LDA predicts that BaIrPbO6 (space group P312) has a density of states within about 0.2 eV of the Fermi level of 0.883 states/eV per atom and a largest spin moment on one atom of 0.000 μB. vdW-DF3-opt2 predicts that AlNbCN (space group P-6m2) has a density of states within about 0.2 eV of the Fermi level of 0.450 states/eV per atom. r2SCAN+D3(BJ) gives TiSTe (space group P3m1) (under biaxial strain of +2.4% in the (0001) plane) a density of states within about 0.2 eV of the Fermi level of 0.379 states/eV per atom, an energy relative to the unstrained cell of 10.15 meV/atom and a mean in-plane stress, positive in tension of 2.952 GPa. OFR2 predicts that CoRu4WMo2 (space group C2/m) has a density of states within about 0.2 eV of the Fermi level of 0.877 states/eV per atom. mBEEF gives L12 Fe3Pt (space group Pm-3m) (spins parallel) a density of states within about 0.2 eV of the Fermi level of 0.944 states/eV per atom, a mean Fermi velocity of 3.003 10⁵ m/s, a spin polarisation near the Fermi level of -77.09 % and a largest spin moment on one atom of 3.006 μB. In the lab, Fe3Pt (Pm-3m) shows an ordered moment of 2.7 μB (for Fe). PBEsol predicts that cubic TiO has a density of states within about 0.2 eV of the Fermi level of 0.597 states/eV per atom, a mean Fermi velocity of 5.998 10⁵ m/s, a shear modulus (Hill average) of 76.63 GPa, a Young's modulus (Hill average) of 208.7 GPa, an energy relative to the P-62m structure of 263.2 meV/atom and a Poisson's ratio (Hill average) of 0.362. r2SCAN predicts that FeCdGe2As4 (space group I-4) has a density of states within about 0.2 eV of the Fermi level of 0.129 states/eV per atom, a spin polarisation near the Fermi level of -26.24 % and a largest spin moment on one atom of 3.273 μB. LAK predicts that C15 Cr2Zr (+3% biaxial (111) strain at constant perpendicular cell length) has a density of states within about 0.2 eV of the Fermi level of 0.572 states/eV per atom. PBEsol predicts that GaZr3 (space group Pm-3m) has a density of states within about 0.2 eV of the Fermi level of 0.696 states/eV per atom, a mean Fermi velocity of 3.726 10⁵ m/s, a shear modulus (Hill average) of 56.58 GPa, a Young's modulus (Hill average) of 144.7 GPa, an elastic constant C11 of 157.1 GPa and an elastic constant C12 of 85.13 GPa. HLE17 predicts that TaCsCl3 (space group P63/mmc) (remark: doubtful: a missing or small moment may come from starting with too little spin, or none) has a density of states within about 0.2 eV of the Fermi level of 0.364 states/eV per atom. SCAN+rVV10 predicts that Ga2Ag2Y (space group I4/mmm) (under 5 GPa) has a density of states within about 0.2 eV of the Fermi level of 0.477 states/eV per atom. OFR2 predicts that Ag3Ta2 (space group I4/mmm) (in the unit cell of Ta2Cu3) has a density of states within about 0.2 eV of the Fermi level of 0.631 states/eV per atom. rev-vdW-DF2 predicts that MoSnSe4 (space group Cm) (under 8 GPa) has a density of states within about 0.2 eV of the Fermi level of 0.361 states/eV per atom. vdW-DF3-opt1 gives TiIrCuIn (space group F-43m) (+1.6% biaxial strain in the (111) plane) a density of states within about 0.2 eV of the Fermi level of 0.851 states/eV per atom and a mean Fermi velocity of 2.870 10⁵ m/s. r2SCAN gives In2AuAg3Ba3 (space group Cm) (under biaxial strain of +1% in the (100) plane) a density of states within about 0.2 eV of the Fermi level of 0.625 states/eV per atom, an energy relative to the unstrained cell of 0.903 meV/atom and a mean in-plane stress, positive in tension of 0.601 GPa. BLYP predicts that rock-salt HfC has a density of states within about 0.2 eV of the Fermi level of 0.136 states/eV per atom. PBEsol gives AlPt2Pd4La2 (space group C2/m) (+3.6% [001] uniaxial strain) a density of states within about 0.2 eV of the Fermi level of 0.376 states/eV per atom, an energy relative to the unstrained cell of 8.256 meV/atom and a uniaxial stress, positive in tension of 4.004 GPa. r2SCAN gives CoNi4 (space group I4/m) (+1.5% shear strain between [110] and [001]) a density of states within about 0.2 eV of the Fermi level of 1.146 states/eV per atom, a spin polarisation near the Fermi level of -75.44 %, a largest spin moment on one atom of 2.000 μB, an energy relative to the unstrained cell of 1.070 meV/atom and a shear stress of 2.212 GPa. PBEsol predicts that In2Ni3 (space group P-3m1) has a density of states within about 0.2 eV of the Fermi level of 0.815 states/eV per atom, a shear modulus (Hill average) of 22.23 GPa, a Young's modulus (Hill average) of 63.07 GPa, an elastic constant C11 of 174.5 GPa, an elastic constant C12 of 131.7 GPa and an elastic constant C13 of 87.69 GPa. PBEsol predicts that Ta2SiSeTe (space group P3m1) has a density of states within about 0.2 eV of the Fermi level of 0.265 states/eV per atom. LDA predicts that K2WF6 (space group P-62m) has a density of states within about 0.2 eV of the Fermi level of 1.012 states/eV per atom. PBEsol predicts that AlZnCo4Ti2 (space group P4/mmm) has a density of states within about 0.2 eV of the Fermi level of 0.595 states/eV per atom. r2SCAN predicts that HfBe2 (space group P6/mmm) (+2.25% [11-20] uniaxial strain, lateral dimensions fixed) has a density of states within about 0.2 eV of the Fermi level of 0.493 states/eV per atom, a mean Fermi velocity of 5.513 10⁵ m/s, an energy relative to the unstrained cell of 5.310 meV/atom and a uniaxial stress, positive in tension of 5.825 GPa. LDA (VWN) predicts that NiFe3 (space group P2/m) has a density of states within about 0.2 eV of the Fermi level of 1.163 states/eV per atom, a mean Fermi velocity of 2.516 10⁵ m/s, a spin polarisation near the Fermi level of -29.12 % and a largest spin moment on one atom of 2.402 μB.